Simulation summary

chalcopyrite BeGeN2, temperature: 300; Boltzmann equation in the hybrid HSE06; mean lattice thermal conductivity in HSE06 at 300 K 82.1 W/(m K); lattice thermal conductivity in its worst direction at 300 K by the Boltzmann equation in HSE06 77.31 W/(m K); ratio of the best direction's lattice thermal conductivity to the worst's at 300 K by the Boltzmann equation in HSE06 1.19; mean width of the phonons, as a share of their frequency, at 300 K by the Boltzmann equation in HSE06 0.22 %; share of the lattice thermal conductivity that is tunnelling between modes at 300 K by the Boltzmann equation in HSE06 0.36 %
CuLaPO [P4/nmm, No. 129]; r²SCAN+rVV10; magnetic moment 0.00 μB/atom
AgFeGe2O6 [C2/c]; r²SCAN+U; density 5.56 g/cm³; energy above competing phases 28 meV/atom
AlAsO4 [P2/c]; DFT (r2SCAN); density 5.22 g/cm³; energy above competing phases 34 meV/atom; cohesive energy 5.11 eV/atom [lab value: AlAsO4 (trigonal, P3121): density 3.359 g/cm³]
Na4SrBi2 [R-3m]; an independent-particle absorption spectrum (r²SCAN, shifted to HSE06+D3's gap); calculated height of the onset of absorption above the band gap 0.20 eV
Be2Au (10-13) [P63/mmc, No. 194]; DFT (r2SCAN); surface energy 1.55 J/m2
YbBaF4 [I41/amd, No. 141]; DFT (r2SCAN); mean linear thermal expansion at 300 K in the full quasi-harmonic approximation by r2SCAN 23.1 10⁻⁶/K; share of the positive part of the expansion at 300 K that modes with a negative Grüneisen parameter cancel, by r2SCAN 0.00 %; mismatch between 17 × 10⁻⁶/K and the mean linear thermal expansion at 300 K by r2SCAN 3.3 10⁻⁶/K
Re3Hg2O12 [P-3, No. 147]; DFT (r2SCAN); magnetic moment 0.00 μB/atom
SnBeP2 [I-42d, No. 122], temperature: 300; Boltzmann equation in PBEsol; mean lattice thermal conductivity at 300 K by the Boltzmann equation in PBEsol 31.13 W/(m K); lattice thermal conductivity in its worst direction at 300 K by the Boltzmann equation in PBEsol 29.21 W/(m K); ratio of the best direction's lattice thermal conductivity to the worst's at 300 K by the Boltzmann equation in PBEsol 1.10; mean width of the phonons, as a share of their frequency, at 300 K by the Boltzmann equation in PBEsol 0.34 %; share of the lattice thermal conductivity that is tunnelling between modes at 300 K by the Boltzmann equation in PBEsol 0.41 %
Os5Zr4Sc (10-1) [C2/m, No. 12]; DFT (r2SCAN); work function 3.67 eV
Ga3Mo2Se7 [P-6]; r²SCAN+rVV10; density 5.61 g/cm³; energy above competing phases 14 meV/atom; cohesive energy 4.04 eV/atom
Ni5Ti3O12 [R3]; r²SCANh (remark: the magnetic order is undecided); largest atomic moment 1.68 μB; magnetisation 0.24 T; lead of parallel spins over the best other order -2 meV per magnetic atom
AlMnSi [F222, No. 22]; r²SCAN+rVV10; volume 12.2 Å³/atom
Al3InSb4 (11-20) [P3m1, No. 156]; r²SCAN+rVV10; surface energy 0.62 J/m2
TlSb2I3 [C2/m], (20-3) surface; r²SCAN+rVV10; surface energy 0.19 J/m2
TiNb2O7 [P1]; hybrid DFT (HSE06) (remark: without LO-TO splitting); highest zone-center phonon 1073 cm-1 [lab value: TiNb2O7 (monoclinic Wadsley-Roth, C2/m): highest zone-centre phonon 998.1 cm⁻¹ (powder, nanostructure, Raman spectroscopy)]
MoAs (molybdenum monoarsenide) [P-6m2, No. 187], spin-orbit: if heavy; DFT (r2SCAN); resistivity at 300 K of a square wire 8 nm wide in r2SCAN, with any correction for spin-orbit coupling 21.7 μΩ cm
W2PbBaO8 [I-4, No. 82]; r²SCAN+rVV10; formation energy -2.50 eV/atom
TaNi2B2 [I4/mmm], (110) surface; DFT (r2SCAN); surface energy 3.02 J/m2
Ni(NO3)2 (nickel nitrate) [Pa-3, No. 205]; r²SCAN+U; formation energy -0.60 eV/atom [lab value: Ni(NO3)2 (phase not stated): formation enthalpy -99.2 kcal/mol (298 K)]
La3YO6 [Ia-3]; DFT (r2SCAN); lattice thermal conductivity along a at 300 K by the Boltzmann equation in r2SCAN 6.42 W/(m K); lattice thermal conductivity along b at 300 K by the Boltzmann equation in r2SCAN 6.42 W/(m K); lattice thermal conductivity along c at 300 K by the Boltzmann equation in r2SCAN 6.42 W/(m K); free path beyond which half of the heat is carried at 300 K by the Boltzmann equation in r2SCAN 87.9 nm; mean lattice thermal conductivity with one isotope of each element at 300 K by the Boltzmann equation in r2SCAN 6.42 W/(m K); share of the heat-carrying phonons' scattering that is by four-phonon collisions at 300 K by the Boltzmann equation in r2SCAN 3.0 %
Sc2Te [Pnma]; DFT (r2SCAN); width of the hyperbolic range of photon energy 0.00 eV; chroma C* 8; lightness L* 69; redness a* 2; yellowness b* 8; least plasma energy over polarisations 1.10 eV
AlBe4Hf4Ge3 [P-6m2, No. 187]; DFT-PBEsol; density 9.44 g/cm³; energy above competing phases 34 meV/atom; states at Fermi level 0.31 per eV per atom
LiVO3 (lithium metavanadate) [R3c, No. 161]; r²SCANh; formation energy -2.51 eV/atom
Be2Hf [P63/mmc, No. 194]; DFT (r2SCAN); volume 13.1 Å³/atom
TiCoB4 [Pbam], (211) surface, no spin; DFT (r2SCAN); surface energy 2.06 J/m2
GaSbI [Pnna]; HSE06+D3; volume 32.4 Å³/atom
TiO2-OI [Pbca]; hybrid DFT (HSE06); formation energy -3.12 eV/atom [lab value: formation enthalpy -941.8 kJ/mol (brookite, 298 K)]
Ag3Li (111) [Pm-3m, No. 221]; DFT (r2SCAN); surface energy 0.83 J/m2
Hg3As4O8 [P21/c, No. 14]; r²SCAN+rVV10 with the gap of HSE06, with independent particles; film's extinction coefficient k at 193 nm 1.10; film's refractive index n at 193 nm 2.18
Sn2TlCsS3 (010) [C2, No. 5]; r²SCAN+rVV10; surface energy 0.30 J/m2
ScIrB2O6 [R-3, No. 148]; r²SCAN, quasi-harmonic to first order; mean linear thermal expansion at 300 K by r2SCAN 3.9 10⁻⁶/K; mean linear thermal expansion from 300 to 1000 K by r2SCAN 5.3 10⁻⁶/K; mean Grüneisen parameter at 300 K by r2SCAN 0.84; thermal pressure coefficient at 300 K by r2SCAN 2.20 MPa/K